DFT results

Task: estimate the LDA result for Pb3Si in Pmma, No. 51.
Answer: energy of formation 0.32 eV per atom

Task: estimate the AM05 result for RhCu2Zn4 in I4/mmm, No. 139 (remark: doubtful: it includes the strain energy of another functional's geometry).
Answer: energy of formation -0.13 eV per atom

Task: estimate the PET-OMAD-S+D3(BJ) (machine-learned potential) result for Zn2Ga2S5 in P-3m1, No. 164.
Answer: lowest optical phonon at the zone centre (negative if imaginary) 30.91 cm⁻¹

Task: estimate the HSE06 result for LaCuSnS3 in P21/m, No. 11 (+2% isotropic strain within the (001) plane).
Answer: calculated band gap 2.00 eV

Q: What does GGA-PBEsol give for LaGe5 in Immm, No. 71 (+2.25% isotropic strain within the (100) plane)?
A: The volume is 21.0 Å³ per atom.

Q: What does LDA give for VTa2N3 in R32, No. 155?
A: The volume is 9.8 Å³ per atom.

Task: estimate the GGA-PBEsol result for Ruddlesden-Popper Sr2TiO4 in I4/mmm, No. 139 (+1% isotropic strain within the (110) plane).
Answer: volume 13.6 Å³ per atom
In experiments on unstrained Sr2TiO4 (I4/mmm), the volume is 13.58 Å³/atom (diffraction).

Task: estimate the rMS-RPBEl result for HfCrSi2C4 in P3m1, No. 156.
Answer: volume 12.1 Å³ per atom